DFT results

Sn₂MgAg₂Cl₈ (space group P1̄, #2) / r2SCAN+rVV10 / volume 23.8 Å³ per atom
TmVO4 (space group I41/a) / r²SCAN / volume 11.3 Å³ per atom; vs experiment: TmVO4 (I41/amd): volume 12.66 Å³/atom (diffraction)
TiScCuO₄ (space group C2/m, #12) / r2SCAN+U / volume 13.8 Å³ per atom
MoMgCa₂O₆ (space group R3, #146) / r²SCAN / volume 11.6 Å³ per atom
Sr7Pd5Pt12 (space group P-43m) / r²SCAN / volume 19.5 Å³ per atom
tetragonal CrB (space group I41/amd) / r²SCAN / volume 8.2 Å³ per atom; vs experiment: CrB (Cmcm): volume 8.55 Å³/atom (diffraction)
ThPb₂O₄ (space group I4/mmm, #139) / r2SCAN+U / volume 18.4 Å³ per atom
CdB₂O₄ (space group P6₃, #173) / r²SCAN / volume 8.7 Å³ per atom